DFT results

rock-salt PbTe (Fm-3m) / DFT-PBEsol / frequency of the highest optical mode at Γ with LO–TO splitting 112 cm-1 / zone-center LO phonon frequency 112 cm-1 [lab value: zone-centre LO phonon 112 cm⁻¹]
B1 lanthanum monotelluride / BEEF-vdW / c33 134 GPa / c44 8.7 GPa / c66 8.7 GPa
thorium oxide selenide (P4/nmm, #129) / vdW-DF-cx / mean atomic volume 18.8 A^3/atom [lab value: volume 19.10 Å³/atom (diffraction)]
bismuth tellurium iodide (P3m1, #156) / r2SCANh / theoretical band gap E_g 1.93 eV [lab value: band gap 0.38 eV (trigonal layered ambient-pressure phase)]
orthorhombic disilver chromate, r²SCAN-relaxed geometry / evGW0 / theoretical min. direct gap 2.75 eV
HgIn2S4 (Fd-3m) / BEEF-vdW / theoretical band gap E_g 0.33 eV [lab value: band gap 2.0 eV (spinel, 300 K, direct, optical)]
pyrochlore ytterbium dititanate / DFT-r2SCAN / mean atomic volume 11.4 A^3/atom [lab value: volume 11.48 Å³/atom (293 K, diffraction)]
dipotassium peroxide (Cmce, #64) / RPBE / a 6.988 Å / b 7.258 Å / cell parameter along the c axis 6.706 Å [lab value: a = 6.736, b = 7.001, c = 6.479 Å (diffraction, on the paper's own axes)]
Cr (Im-3m) / MS2 / bulk elastic modulus 155 GPa [lab value: bulk modulus 162 GPa (bcc, polycrystal)]
Cu3CdTi4O12 (Im-3) / HSEsol / ΔE_f -2.30 eV atom⁻¹
β-iron monoboride (Pnma, #62) / r2SCAN+rVV10 / c33 470 GPa / c44 194 GPa / c66 200 GPa
InGdBa2Te5 (Cmc21, #36) / r2SCAN+D3 / Gd spin magnetic moment m_s 7.02 Bohr magnetons
mcconnellite (copper(I) chromite) / DFT-r2SCAN / Cr spin magnetic moment m_s 2.41 Bohr magnetons [lab value: ordered moment 2.8 μB (for Cr, give or take 0.2, the largest moment of an elliptical helix, at 5 K, by neutron diffraction, on a single crystal)]
calcium dihydroxide (P-3m1, #164) / vdW-DF-cx / a 3.574 Å / cell parameter along the c axis 4.798 Å [lab value: a = 3.58 Å]
zinc gallium oxide spinel, r²SCAN-relaxed geometry / DFT-HSE06 / theoretical min. direct gap 4.61 eV
chalcopyrite-type zinc germanium diphosphide / PET-OMat, harmonic, on a structure that the potential relaxed and DFT didn't (remark: without LO-TO splitting) / highest-frequency Γ mode without LO–TO splitting 378 cm-1 [lab value: highest zone-centre phonon 399 cm⁻¹ (optical phonon spectroscopy)]